Calculations on monoclinic TaO(AsO₄) (space group C2) with r²SCANh yield a calculated band gap E_g of 4.92 eV.

With HSE06, we obtain for monoclinic Sc₆O₄Se₅ (space group C2/m) a calculated band gap E_g of 1.92 eV.

Calculations on tetragonal Y₂RhIrTe₂ (space group I4̄2d) with HSE06 yield a calculated band gap E_g of 0.49 eV.

With HSE06, we obtain for (PH4)Cl·3HF (space group P1) a calculated band gap E_g of 6.20 eV.

Calculations on hexagonal HfSn₄Ta₃S₈ (space group P6₃/mmc) with r²SCAN+rVV10 yield a calculated band gap E_g of 0.00 eV.

Calculations on orthorhombic Ca₃Ta₂Nb₄O₁₂ (space group Pmm2) with r2SCAN yield a calculated band gap E_g of 1.45 eV.

With HSE06, we obtain for monoclinic Ba₂Sr₄Er₃Nb₃O₁₈ (space group C2/m) (remark: 4f levels left out) a calculated band gap E_g of 4.74 eV.

With HSE06, we obtain for rhombohedral Li₃Ti₄Ni₄In₃Sn (space group R3m) a calculated band gap E_g of 0.72 eV.

Calculations on trigonal Li₈ZrW₆N₁₂ (space group P3̄1m) with HSE06 yield a calculated band gap E_g of 1.05 eV.

Calculations on monoclinic DyZrNS₂ (space group C2/m) with r2SCAN (remark: 4f levels left out) yield a calculated band gap E_g of 1.73 eV.

Calculations on Ag2Bi4O6(CO3) (space group Fmm2) with HSE06 yield a calculated band gap E_g of 2.16 eV.

With HSE06, we obtain for LiGaS2 (space group Pna21) a calculated band gap E_g of 4.23 eV. When it is measured, the band gap is 4.15 eV (orthorhombic Pna21, single crystal, optical absorption).

Calculations on orthorhombic ZnAl₂SiN₄ (space group Pmn2₁) with DD-r²SCANH with spin-orbit coupling yield a calculated band gap E_g of 6.07 eV.

With HSE06, we obtain for rhombohedral Rb₂Si₂O₅ (space group R3̄) a calculated band gap E_g of 5.89 eV.

Calculations on Sr3PbS4 (space group I4/mmm) with r²SCAN+rVV10 yield a calculated band gap E_g of 2.06 eV.

Calculations on monoclinic CsAlSeS (space group P2₁/c) with DD-r²SCANH with spin-orbit coupling yield a calculated band gap E_g of 5.36 eV.

Calculations on cubic K₂NiF₆ (space group Fm3̄m) with HSE06 yield a calculated band gap E_g of 4.56 eV.

With revTPSS, we obtain for Au3Be4 (space group R-3) a calculated band gap E_g of 0.00 eV.

With r2SCAN, we obtain for TiTaO4 (space group P21/c) a calculated band gap E_g of 0.19 eV.

Calculations on V2O5 (space group Cc) with DD-RSH-CAM yield a calculated band gap E_g of 4.16 eV. In the lab, V2O5 (Pmmn) shows a band gap of 2.1 eV.

Calculations on triclinic Mg₂Hf₂OHF₁₃ (space group P1) with HSE06 yield a calculated band gap E_g of 7.18 eV.

Calculations on Zn₂SiO₄-II with HSE06 yield a calculated band gap E_g of 4.74 eV. In experiments on Zn2SiO4 (willemite, R-3), the band gap is 5.4 eV.

With HSE06, we obtain for tetragonal Li₂CdZnBi₂ (space group P4̄m2) a calculated band gap E_g of 0.00 eV.

With HSE06, we obtain for orthorhombic InAsS₃ (space group Pnma) a calculated band gap E_g of 1.67 eV.